{"formula": "monoclinic ordered Ga0.6In0.4P0.8Sb0.2", "sg": "#8", "xc": "HSE03", "calculated VBM–CBM gap [eV]": 1.20}
{"formula": "CaO (calcium oxide)", "case": "biaxially strained by +2% in the (110) plane, cell otherwise fixed", "xc": "MGGAC", "calculated VBM–CBM gap [eV]": 4.44, "expt.": "unstrained CaO (Fm-3m): band gap = 6.9 eV (direct, optical)"}
{"formula": "triclinic Cs2Au2ZrS3Se", "sg": "#1", "xc": "DD-r²SCANH", "calculated VBM–CBM gap [eV]": 2.71}
{"formula": "cubic LiAg2Ge", "sg": "#225", "xc": "MS2", "calculated VBM–CBM gap [eV]": 0.00}
{"formula": "BeCd3O4", "sg": "I-42m", "xc": "HISS", "calculated VBM–CBM gap [eV]": 2.52}
{"formula": "Ag2GeS3", "sg": "Cc", "case": "-1% biaxial strain in the (010) plane", "xc": "MGGAC", "calculated VBM–CBM gap [eV]": 1.42, "expt.": "unstrained Ag2GeS3 (Cmc21): band gap = 2.04 eV (powder, UV-vis diffuse reflectance)"}
{"formula": "trigonal ordered Sn0.5Ge0.5", "sg": "#156", "xc": "r²SCAN-L", "calculated VBM–CBM gap [eV]": 0.00}
{"formula": "hexagonal Ni3AuSn2", "sg": "#191", "xc": "r2SCAN", "calculated VBM–CBM gap [eV]": 0.00}
{"formula": "rhombohedral ZrV2C2", "sg": "#166", "case": "fixed TaV2C2 cell", "xc": "HSE06", "calculated VBM–CBM gap [eV]": 0.00}
{"formula": "trigonal TiSnS4", "sg": "#156", "case": "(0001) plane strained biaxially by -2%", "xc": "PBEsol+DMFT", "calculated VBM–CBM gap [eV]": 0.44}
{"formula": "orthorhombic KRbZnSnTe4", "sg": "#23", "xc": "HSE06", "calculated VBM–CBM gap [eV]": 1.45}
{"formula": "tetragonal ordered TaNi2Al1.5Ga1.5", "sg": "#139", "case": "fixed V2Ni4Al3Ga3 cell", "xc": "BEEF-vdW", "calculated VBM–CBM gap [eV]": 0.00}